KMg(NH)(NH2) (Pnma): theory against experiment

Volume. Experiment gives 12.10 Å³/atom (298 K, diffraction). Calculations give 12.03 Å³/atom with r²SCAN.